With DFT-r2SCAN, we obtain for Ca4Cd in I4/m a crystal density of 2.444 g/cc, a mean NN distance of 3.306 Å and an average distance from the Cd site to its 8 nearest neighbors of 3.306 Å.
Calculations on GaS in C2/m with r²SCAN+D3(BJ) yield a crystal density of 3.886 g/cc, a mean NN distance of 2.330 Å, a cell length a of 16.00 Å, a unit cell dimension b of 3.580 Å, a unit-cell parameter c of 9.395 Å and a conventional unit-cell parameter β of 104.1 °. As measured, GaS (hexagonal (lamellar), P63/mmc) has a density of 3.86 g/cm³.
With optPBE-vdW, we obtain for CaLaYAg in P4mm (remark: without LO-TO splitting) an ω_max(Γ) of 144 cm^-1.
Calculations on CuSnF6 in P-1 (-4.5% uniaxial strain along [010]) with DFT-PBEsol yield a highest spin moment of any atom of 0.751 Bohr magnetons, a strain energy per atom of 2.136 meV per atom and an applied uniaxial stress (σ > 0 for tension) of -1.159 GPa.
Calculations on Y2Ge2O7 in C2/m with DFT-r2SCAN yield a cell volume per atom of 14.1 Å3/atom. In experiments on Y2Ge2O7 (P41212), the volume is 13.02 Å³/atom (diffraction).
Calculations on LaTaAs in P4/nmm with SCAN (remark: doubtful) yield a density of states N(E) averaged over approximately EF ± 0.2 eV of 0.777 states/eV per atom.
Calculations on NaBrF2 in P63/mmc (at 16 GPa) with PET-OMAD-S (machine-learned potential) (remark: without LO-TO splitting) yield an ω_max(Γ) of 613 cm^-1.
With HSE06+D3, we obtain for ordered BCl1.5I1.5 in Pm (pressurized to 3 GPa) a lowest zone-center optical phonon frequency (negative if imaginary) of 34.78 cm^-1.